## Y₂AlInO₆ (Cm, no. 8), ε_biax = -2% in the (100) plane
PBEsol results
remark: without LO-TO splitting
top zone-centre optical mode: 749 cm-1

## In₅GaP₆ (P4̄m2, no. 115)
r2SCAN results
E_f: -0.38 eV per atom

## TiMoCu₂ (Imm2, no. 44)
WC results
electronic density of states near the Fermi level (within about 0.2 eV): 1.141 states/eV per atom
⟨vF⟩: 1.850 10⁵ m/s

## Ga2Al3PSb4 (R3m)
PBEsol results
frequency of the lowest Γ-point optical mode (negative values denote imaginary frequencies): 36.24 cm-1

## CsRbAgSb (P2₁/m, no. 11)
SevenNet-0+D3(BJ) (machine-learned potential) results
remark: doubtful: it relaxed to a cell whose proportions differ from the given one's by over 8%; without LO-TO splitting
top zone-centre optical mode: 186 cm-1

## Pd₉CdIn₂ (P3̄m1, no. 164)
PBEsol results
frequency of the lowest Γ-point optical mode (negative values denote imaginary frequencies): 73.29 cm-1

## Ba2AgSb (R3m)
PBEsol results
remark: doubtful
direction-averaged optical dielectric constant: 12.41
mean long-wavelength refractive index: 3.523

## Ba2SrNa (P4mm)
PET-MAD-S 1.6 (machine-learned potential) results
frequency of the lowest Γ-point optical mode (negative values denote imaginary frequencies): 42.47 cm-1

## Cs₂H₆GeO₆ (R3̄, no. 148)
optPBE-vdW results
calculated energy band gap: 3.80 eV

## 1T-VTe2 (P-3m1), -3% biaxial strain in the (0001) plane
LDA results
remark: doubtful
average volume per atom: 23.6 Å3/atom
expt.: unstrained VTe2 (C2/m): volume = 24.47 Å³/atom (diffraction)

## Ga₂NAs (P4̄m2, no. 115)
SevenNet-l3i5+D3(BJ) (machine-learned potential) results
remark: doubtful: it relaxed to a cell whose proportions differ from the given one's by over 8%
average volume per atom: 16.3 Å3/atom

## Zn₂Ga₂O₅ (R3m, no. 160)
TASK results
directionally averaged hole effective mass (harmonic mean): 1.424 m_e

## Cs₂AgBiBr₆ (Fm3̄m, no. 225), at p = 4 GPa
LDA results
average volume per atom: 30.7 Å3/atom

## Cu₂SnO₂ (C2/c, no. 15), using the Cu₂PbO₂ cell parameters
r2SCAN results
frequency of the lowest Γ-point optical mode (negative values denote imaginary frequencies): 26.91 cm-1

## C2H3AgClN (P21/m)
PET-OMat-S+D3(BJ) (machine-learned potential) results
remark: without LO-TO splitting
top zone-centre optical mode: 3048 cm-1

## In₃PAs₂ (P6₃mc, no. 186)
PBEsol results
remark: without LO-TO splitting
top zone-centre optical mode: 314 cm-1